First-principles data

Task: estimate the PBEsol result for tetragonal Ni$_2$LaAs$_2$ (space group I4/mmm, #139).
Answer: volume per atom 16.8 Å³/atom

Task: estimate the non-SCC DFTB (tight binding) result for orthorhombic tridymite (silicon(IV) oxide) (space group C222$_1$, #20) (uniaxial strain ∥ [100]: -0.75%).
Answer: volume per atom 13.8 Å³/atom
Experiment gives unstrained SiO2 (C2221) a volume of 15.08 Å³/atom (diffraction).

Task: estimate the PET-OMAD-S (machine-learned potential) result for monoclinic Ti$_4$Zr$_3$N$_7$ (space group C2/m, #12) (uniaxial strain ∥ [001]: +1.6%).
Answer: volume per atom 10.5 Å³/atom

Q: What does PET-OMat-S (machine-learned potential) give for tetragonal BiLi$_4$Ag$_2$Sb (space group P4/nmm, #129) (uniaxial strain ∥ [100]: -0.5%)?
A: The volume per atom is 18.9 Å³/atom.

Q: What does SevenNet-l3i5+D3(BJ) (machine-learned potential) give for trigonal Zn$_2$HgCd$_5$Se$_8$ (space group P3m1, #156)?
A: The volume per atom is 27.4 Å³/atom.

Task: estimate the PBEsol result for rhombohedral iron platinum (space group R$\bar{3}$m, #166).
Answer: volume per atom 13.5 Å³/atom
In experiments on FePt (P4/mmm), the volume is 13.80 Å³/atom (diffraction).

Task: estimate the PET-OMat-S (machine-learned potential) result for monoclinic WNbSi$_4$ (space group C2/m, #12) (+2.25% biaxial strain parallel to (100)).
Answer: volume per atom 14.8 Å³/atom

Task: estimate the r2SCAN result for α-caesium lead triiodide.
Answer: volume per atom 51.2 Å³/atom
Experiment gives CsPbI3 (Pnma) a volume of 44.51 Å³/atom (295 K, diffraction).

Q: What does PBE give for orthorhombic NbPb$_2$AlO$_6$ (space group Pmm2, #25)?
A: The volume per atom is 12.7 Å³/atom.

Task: estimate the PBEsol result for orthorhombic TiHfSi$_4$ (space group Amm2, #38).
Answer: volume per atom 15.0 Å³/atom

Q: What does PBEsol give for orthorhombic Pd$_5$Pt$_3$ (space group Cmm2, #35) (+1% biaxial strain parallel to (001))?
A: The volume per atom is 14.8 Å³/atom.

Q: What does LDA give for rhombohedral LiSbO$_2$ (space group R$\bar{3}$m, #166)?
A: The volume per atom is 12.0 Å³/atom.

Task: estimate the PBEsol result for tetragonal lutetium nickel borocarbide (space group I4/mmm, #139).
Answer: volume per atom 10.3 Å³/atom

Task: estimate the CHGNet 0.3.0 (machine-learned potential) result for monoclinic Sr$_3$BaSi$_4$N$_8$ (space group Cm, #8).
Answer: volume per atom 14.3 Å³/atom

Task: estimate the r2SCAN result for TiWAl6 (space group P4/mmm).
Answer: volume per atom 15.1 Å³/atom

Task: estimate the SevenNet-0 (machine-learned potential) result for trigonal SnZnCu$_2$O$_4$ (space group P$\bar{3}$m1, #164) (+1.5% biaxial strain parallel to (0001)).
Answer: volume per atom 13.9 Å³/atom

Q: What does PBE give for hexagonal VHfN$_2$ (space group P$\bar{6}$m2, #187)?
A: The volume per atom is 10.2 Å³/atom.

Task: estimate the PBE+D3(BJ) result for trigonal TaBiO$_2$Se$_2$ (space group P3m1, #156).
Answer: volume per atom 18.8 Å³/atom

Task: estimate the PBE result for orthorhombic CuAl (space group Pmmn, #59) (+2.4% biaxial strain parallel to (010)).
Answer: volume per atom 14.0 Å³/atom
As measured, unstrained CuAl (C2/m) has a volume of 14.03 Å³/atom (diffraction).

Q: What does EAM (force field) give for W2Ta3 (space group Fmmm) (-1% uniaxial strain along [100])?
A: The volume per atom is 17.0 Å³/atom.

Q: What does PBE+D3 give for hexagonal zinc germanium dinitride (space group P$\bar{6}$m2, #187)?
A: The volume per atom is 13.2 Å³/atom.
In experiments on ZnGeN2 (Pna21), the volume is 11.40 Å³/atom (diffraction).

Task: estimate the PBEsol result for cubic VZr$_3$C$_4$ (space group Pm$\bar{3}$m, #221) (-2% biaxial strain parallel to (110)).
Answer: volume per atom 11.5 Å³/atom

Task: estimate the SevenNet-0 (machine-learned potential) result for rhombohedral AlGa$_2$InS$_6$ (space group R3, #146).
Answer: volume per atom 19.4 Å³/atom

Task: estimate the rigid-ion Morse (force field) result for Ba2TiSnO6 (space group Pmm2) (-1.5% biaxial strain in the (001) plane) (remark: doubtful).
Answer: volume per atom 13.2 Å³/atom

Q: What does MACE-MPA-0 (machine-learned potential) give for monoclinic Rb$_6$ClBr$_5$ (space group C2/m, #12)?
A: The volume per atom is 36.0 Å³/atom.

Task: estimate the PBE result for orthorhombic VTi$_2$HfS$_8$ (space group Pmmm, #47).
Answer: volume per atom 20.3 Å³/atom

Q: What does vdW-DF give for orthorhombic B$_2$AlSb$_3$ (space group Imm2, #44)?
A: The volume per atom is 23.1 Å³/atom.

Q: What does PBE give for Na2PdC2 (space group P-3m1) (remark: doubtful: the cell isn't fully relaxed)?
A: The volume per atom is 18.7 Å³/atom.

Task: estimate the LDA result for 1T-stannic selenide.
Answer: volume per atom 25.0 Å³/atom
In the lab, it shows a volume of 25.74 Å³/atom (diffraction).

Task: estimate the PBE result for monoclinic Al$_3$GaIn$_2$N$_6$ (space group Cm, #8) (-1.5% biaxial strain parallel to (001)).
Answer: volume per atom 12.2 Å³/atom

Q: What does PBEsol give for trigonal SnPdAg$_2$ (space group P3m1, #156) (P = 8 GPa)?
A: The volume per atom is 16.9 Å³/atom.

Q: What does PBEsol give for triclinic Ga$_4$Al$_2$P$_3$As$_3$ (space group P1, #1) (uniaxial strain ∥ [010]: -3%)?
A: The volume per atom is 21.1 Å³/atom.